Crystal  Space group  Case  Functional  Volume [Å³ per atom]  measured
Be2SnGePAs3  P1  -  DFT (r2SCAN)  20.4  -
Zr6C  P-31m  -  DFT (PBEsol)  20.4  -
orthorhombic Ni₃Pt₂CoFe₂  Pmmm, No. 47  under an applied pressure of 4 GPa  EAM (force field)  11.4  -
trigonal SnZn₂Ni₃  P3̄m1, No. 164  -  PET-OMat-S (machine-learned potential)  13.3  -
AlBN2  P-4m2  -3% biaxial strain in the (110) plane  PET-OMat-S (machine-learned potential)  7.8  -
monoclinic C₂H₆Zn  P2₁/c, No. 14  under an applied pressure of 2 GPa  PBEsol+D3(BJ)  7.6  -
orthorhombic C₂H₆Cl₅TaS  Cmc2₁, No. 36  -  r²SCAN+D3(BJ)  17.1  -
BaSrScNbO6  R3  -  MACE-MPA-0 (machine-learned potential)  14.1  -
monoclinic SnCdAg₂Se₂Te₂  C2, No. 5  -  DFT (r2SCAN)  30.9  -
tetragonal ordered W₀.₅Mo₀.₅O₃  P4/mmm, No. 123  under an applied pressure of 2.5 GPa  PET-OMAD-S (machine-learned potential)  13.6  -
monoclinic BaSeF₆  C2, No. 5  -  DFT (PBEsol)  14.8  -
Nb4Ru2CoCu  Amm2  -  DFT (PBEsol)  14.9  -
rhombohedral Ge₄Sb₂Se₇  R3̄m, No. 166  -  rev-vdW-DF2  24.3  -
Pt  R-3m  -  MEAM (force field)  15.0  Pt (Fm-3m): volume = 15.08 Å³/atom (diffraction)
orthorhombic CrLaC₂  Amm2, No. 38  moments aligned in the same direction  SOGGA  14.0  -
orthorhombic vanadium(II) selenide  Cmcm, No. 63  -  DFT (r2SCAN)  18.5  VSe (P63/mmc): volume = 16.59 Å³/atom (diffraction)
monoclinic Pt₅Ni₃Si₄  C2, No. 5  -  DFT (r2SCAN)  14.3  -
monoclinic ordered Ag₄Al₁.₅Ga₁.₅  Pm, No. 6  Pm atomic arrangement with 42% mixed pairs  DFT (PBEsol)  16.4  -
KH2PO3S  Cm  -  LAK  14.1  volume = 14.40 Å³/atom (293 K, diffraction)
hexagonal Sc₂TlRbS₄  P6̄m2, No. 187  -  hybrid DFT (HSE06)  23.8  -
orthorhombic Pt₃Pd₂Co₄Fe  Pmm2, No. 25  -  SevenNet-l3i5 (machine-learned potential)  13.6  -
orthorhombic aluminum oxide bromide  Pmmn, No. 59  -  PBEsol+D3(BJ)  15.9  -
SrAu2GeS2Se2  P1  -  hybrid DFT (HSE06)  28.1  -
hexagonal In₂Pt₃  P6₃/mmc, No. 194  -3% uniaxial strain parallel to [11̄00]  PET-OMat-S (machine-learned potential)  19.3  -
tetragonal Cs₂GeCl₃Br  I4mm, No. 107  -  r²SCAN+D3(BJ)  34.5  -
tetragonal AuPt₆Cr  P4/mmm, No. 123  ferromagnetic  DFT (PBEsol)  14.9  -
scheelite-type barium tungsten oxide  I4₁/a, No. 88  -2.4% uniaxial strain parallel to [001]  PET-OMAD-S (machine-learned potential)  16.4  -
Mn2Ag2AsS6  C2/m  no spin  DFT (PBEsol)  18.4  -
hexagonal thallium monofluoride  P6₃/mmc, No. 194  -  rev-vdW-DF2  26.1  TlF (Pma2): volume = 21.63 Å³/atom (diffraction)
orthorhombic ordered ZnS₀.₇₅Se₀.₂₅  Amm2, No. 38  -  rev-vdW-DF2  19.4  -
cubic Sc₄GeTe₃  Pm3̄m, No. 221  Immm atomic arrangement with 50% mixed pairs  MACE-MPA-0 (machine-learned potential)  24.4  -
orthorhombic Ni₅Co₆Ir  Cmmm, No. 65  +3% uniaxial strain parallel to [001]  PET-OMat-S (machine-learned potential)  11.3  -